Calculations on the (10-14) face of ZrIn7Lu27N35 (R3) with DFT (r2SCAN) yield a surface energy of 1.73 J/m2.
Calculations on Co5Ni3 (Cmmm) with DFT (r2SCAN) yield a shear modulus of 75 GPa and a Young's modulus of 201 GPa.
Calculations on the (1-10) face of Zn5Rb22As10O (P-1) with r2SCAN+rVV10 yield a surface energy of 0.26 J/m2.
With r2SCAN+U, we obtain for Ni10Ge3O16 (R-3m) (remark: the magnetic order is undecided) a largest atomic moment of 1.71 μB, a magnetisation of 0.33 T and a lead of parallel spins over the best other order of -59.3 meV per magnetic atom.
Calculations on the (112) face of MgSr2TeO6 (C2/m) with DFT (r2SCAN) yield a surface energy of 1.36 J/m2.
With r2SCAN+rVV10, we obtain for MgPb2Se3 (Pnma) a shear modulus of 17 GPa and a Young's modulus of 42 GPa.
With r2SCAN+rVV10, we obtain for Cd2Hg2MgSe5 (I-4m2) a shear modulus of 14 GPa and a Young's modulus of 39 GPa.
With rev-vdW-DF2, we obtain for NiRhAs (P4/nmm) a volume of 13.2 Å³/atom. In the lab, it shows a volume of 12.93 Å³/atom (diffraction).
With DFT (r2SCAN), we obtain for the (321) surface of Ta2C3 (I-43d) (remark: perhaps lowered by a distortion) a surface energy of 1.07 J/m2.
With hybrid DFT (HSE06), we obtain for PdPtSe2 (P21/c) a calculated least direct gap of 1.18 eV.
Calculations on CmZrO4 (Fd-3m) with DFT (r2SCAN) yield a bulk modulus of 209 GPa.
With r2SCAN+rVV10, we obtain for Hf4TlTe5 (P-6m2) a density of 10.22 g/cm³, an energy above competing phases of 44 meV/atom, a cohesive energy of 4.90 eV/atom and a states at Fermi level of 0.36 per eV per atom.
Calculations on SnHgCu2Te4 (Pnma) with r2SCAN+rVV10 yield a magnetic moment of 0.00 μB/atom.
With DFT (r2SCAN), we obtain for Ti2W7N10 (P4/mmm) a bulk modulus of 346 GPa.
Calculations on the (001) face of scheelite-type scandium vanadate (I4_1/a) with DFT (r2SCAN) yield a surface energy of 0.70 J/m2.
Calculations on InMgCaLiTe4 (I-4) with r2SCAN+rVV10 yield a magnetic moment of 0.00 μB/atom.
Calculations on the (20-23) face of Mo3N2 (P6_3/mmc) with DFT (r2SCAN) yield a surface energy of 2.84 J/m2.
With r2SCAN+U, we obtain for FeCrO5P (Pnma) an overpotential of oxygen evolution of 0.80 V, a free energy of the step from OH to O of 1.33 eV, a free energy of adsorbed OH of 0.45 eV and a distance from 1.6 eV of the free energy of the step from OH to O of 0.27 eV.
With hybrid DFT (HSE06), we obtain for Be8Se3S5 (Cm) a calculated least direct gap of 4.41 eV, a calculated band gap with spin-orbit coupling of 4.19 eV, a density of 3.18 g/cm³ and an energy above competing phases of 19 meV/atom.
Calculations on Au5Os4Re5Hf12 (C2/m) with DFT (r2SCAN) yield a density of 16.94 g/cm³, an energy above competing phases of 260 meV/atom, a cohesive energy of 6.64 eV/atom and a states at Fermi level of 0.57 per eV per atom.
Calculations on Mg2S2Cl3 (P-1) with r2SCAN+rVV10 yield a depth of the self-trapped hole's level of 1.64 eV and a hole self-trapping energy of 0.87 eV.
Calculations on Zr4Sc3CsN8 (P3m1) with r2SCAN+rVV10 yield a formation energy of a 5 nm particle of -1.800 eV per atom.
With r2SCAN+rVV10, we obtain for InBrCl2 (C2/c) a volume of 28.1 Å³/atom.
Calculations on Be4TeSe3 (Pmm2) with r2SCAN+rVV10 yield a density of 4.53 g/cm³, an energy above competing phases of 28 meV/atom and a cohesive energy of 4.06 eV/atom.
With DFT (PBEsol), we obtain for Ru2Tm3La2 (P-1) a formation energy of -0.30 eV/atom.
Calculations on WAlGe (P3212) with DFT (r2SCAN) yield a volume of 14.9 Å³/atom.
With r2SCAN+rVV10, we obtain for Sr2Mg3Se5 (C2/m) a volume of 24.3 Å³/atom.
With DFT (LDA), we obtain for Ni6Fe2P (Cmmm) a shear modulus of 98 GPa and a Young's modulus of 258 GPa.
With G0W0@r2SCAN (with r2SCAN's spin-orbit coupling added), we obtain for Nowotny–Juza lithium zinc arsenide a calculated least direct gap by G0W0 with spin-orbit coupling of 1.62 eV and a calculated excess of the least direct gap over the band gap by G0W0 with spin-orbit coupling of 0.00 eV.
Calculations on the (111) face of Al2Ir4Ta3Sb3 (Fmm2) with r2SCAN+rVV10 (remark: may be polar) yield a surface energy of 2.22 J/m2.
With DFT (r2SCAN), we obtain for PtSc2Ge6 (Cmmm) a calculated band gap of 0.00 eV.
Calculations on the (30-2) face of Sn2Ru8Fe2Ti5Si3 (C2/m) (no spin) with r2SCAN+rVV10 yield a surface energy of 2.74 J/m2.